Formula, Space group, Case, Method, Cell volume per atom [Å^3/atom], experiment
Mg6SSe5, P3m1, -, PET-MAD-S 1.6 (machine-learned potential), 25.7, -
MgZnO2, P-4m2, -, WC, 11.8, -
SnGeSi6, P-42m, -, r²SCAN, 22.1, -
Ta2O5, I4/mmm, -, PBE, 18.8, Ta2O5 (Pmmm): volume 12.73 Å³/atom (diffraction)
LaScO3, P63/mmc, +1% uniaxial strain along [0001], MACE-MPA-0 (machine-learned potential), 15.3, unstrained LaScO3 (Pnma): volume 13.31 Å³/atom (diffraction)
aluminum arsenide, -, -, PET-MAD-S 1.6 (machine-learned potential), 22.9, volume 22.67 Å³/atom (diffraction)
SnSi2O6, C2, -2% uniaxial strain along [100], PET-OMAD-S (machine-learned potential), 14.0, -
LaBiAl2O6, R32, -, PBEsol, 10.8, -
Sn3Zn3As4, P-42m, -, PET-OMat-S (machine-learned potential), 26.4, -
magnesium germanium nitride, R3m, under an applied pressure of 15 GPa, PBEsol+D3(BJ), 10.9, -
RbZn4As3, P4/mmm, "ε_[110] = -1.6%, uniaxial", PBEsol, 21.7, "unstrained RbZn4As3 (P4/mmm): volume 22.52 Å³/atom (200 K, diffraction)"
Bi2PbSnO6, Pmm2, -, MACE-MPA-0 (machine-learned potential), 17.6, -